DFT results

Rb2LaNb2O7 in Cmcm, no. 63 by PBEsol+DMFT at 600 K, paramagnetic => mass renormalisation factor within DMFT 1.28, Sommerfeld coefficient γ per formula unit from DMFT 3.7 mJ/(mol K²), instantaneous local moment from dynamical mean-field theory 1.426 μB, DMFT persistent local moment 0.15 μB, DMFT gap in the paramagnetic phase 0.0 eV
La2Ni3As4 in P-4m2, no. 115 by r2SCAN meta-GGA => magnetic moment 0.00 μB/atom
rock-salt BaS in Fm-3m by diffusion Monte Carlo on cohesion (with LDA's fixed nodes, against r²SCAN) => ΔE_coh (DMC − DFT) -0.03 eV atom⁻¹
CaMgZn in Amm2 by r2SCAN meta-GGA => E_f -0.18 eV atom⁻¹
CaB2C6 in Fmm2, no. 42, gap: HSE06, wavelength: 589, thickness: 500 by an independent-particle absorption spectrum (r²SCAN, shifted to HSE06's gap) => calculated absorption onset relative to the band gap 0.00 eV, real refractive index (589 nm) 3.13, birefringence (λ = 589 nm) 1.882
Y3Ru in Pnma, no. 62 by r2SCAN meta-GGA => compression modulus 62 GPa
Pt5Cu4 in P-3m1, no. 164 by r2SCAN meta-GGA => magnetic moment 0.00 μB/atom
MnSn2 in I4/mcm, (211) surface by r2SCAN meta-GGA => work function Φ 4.21 eV
CuMgInTe3 in Cm, no. 8 by HSE06 hybrid DFT => calculated energy gap 1.36 eV
CuNiGe2O6 in P-1, no. 2 by r2SCAN meta-GGA => E_f -1.40 eV atom⁻¹
PbTe in P63/mmc, no. 194 by r²SCAN+rVV10 => magnetic moment 0.00 μB/atom
Ca3Bi2O(130) surface in Cmcm, no. 63 by r²SCAN+rVV10 => E_surf 0.70 J/m2
Lu2IrGe2 in C2/m by r2SCAN meta-GGA => modulus of elasticity in shear 61 GPa, E-modulus 155 GPa
TiCrC2 in R-3m, no. 166, double counting: fixed, bands: r2scan, kelvin: 600 by r²SCAN+DMFT at 600 K with a fixed double counting, paramagnetic => DMFT gap in the paramagnetic phase 0.0 eV, mass renormalisation factor within DMFT 1.49, Sommerfeld coefficient γ per formula unit from DMFT 6.4 mJ/(mol K²), DMFT long-time local moment along one axis in the paramagnetic state, maximum over sites 0.54 μB, maximum DMFT instantaneous local moment √⟨m_z²⟩ 1.98 μB
YGa2(0001) surface in P6/mmm, no. 191 by r²SCAN+rVV10 => E_surf 1.80 J/m2
YSc2N3 in P-3m1, no. 164 by r²SCAN+rVV10 => E_f -2.13 eV atom⁻¹
Fe2B2O5 in P-1, no. 2 by r²SCAN+U => E_f -2.16 eV atom⁻¹
SrMo6S8 in R-3 by r2SCAN meta-GGA (remark: the magnetic order is undecided) => largest local moment 0.16 μB, magnetic polarization J 0.07 T, magnitude of the spin polarisation P at the Fermi energy 19 %
double perovskite Ba2NiMoO6 by r²SCAN+U => V/N 13.1 Å³/atom [experimental value: volume = 13.03 Å³/atom (diffraction)]
Ba3CoO5 in I4/mcm, no. 140 by r²SCAN+U => E_f -2.40 eV atom⁻¹
Y2GaAs in Cmcm, no. 63 by r2SCAN meta-GGA => compression modulus 75 GPa
ordered MgTe0.8S0.2 in Immm, no. 71 by r2SCAN meta-GGA => modulus of elasticity in shear 36 GPa, E-modulus 88 GPa
Ho2Ir2Be in C2/c, no. 15 by r2SCAN meta-GGA => V/N 18.6 Å³/atom
LaZn3Ga in I4mm by r2SCAN meta-GGA => magnetic moment 0.00 μB/atom
Ti4SiC2 in P63/mmc, no. 194 by r2SCAN meta-GGA => E_f -0.79 eV atom⁻¹
Mg3ZnS4 in Pmn21, (100) surface by r2SCAN meta-GGA => E_surf 0.60 J/m2
IrGe in Pnma, no. 62 by r2SCAN meta-GGA => magnetic moment 0.00 μB/atom
MgNi2O3 in Immm, no. 71 by r2SCAN meta-GGA => calculated minimum direct band gap 2.80 eV
CaMnFeGe2 in P4/nmm, no. 129 by r2SCAN meta-GGA => largest local moment 3.65 μB, magnetic polarization J 0.00 T, magnitude of the spin polarisation P at the Fermi energy 0.00 %, lowest energy among non-FM spin configurations, referenced to FM -109 meV per magnetic atom
Sr4BiAsO in I4mm, no. 107 by r²SCAN+rVV10 => density ρ 5.23 g/cm³, E_compound − E_competing phases -1 meV per atom, cohesive energy 4.13 eV atom⁻¹
Ti2CdC in P63/mmc by DFT (PBEsol) => density ρ 6.28 g/cm³, E_compound − E_competing phases 18 meV per atom, N(EF) 0.56 per eV per atom
NaFeAlH6 in P312 by r2SCAN meta-GGA => modulus of elasticity in shear 28 GPa, E-modulus 72 GPa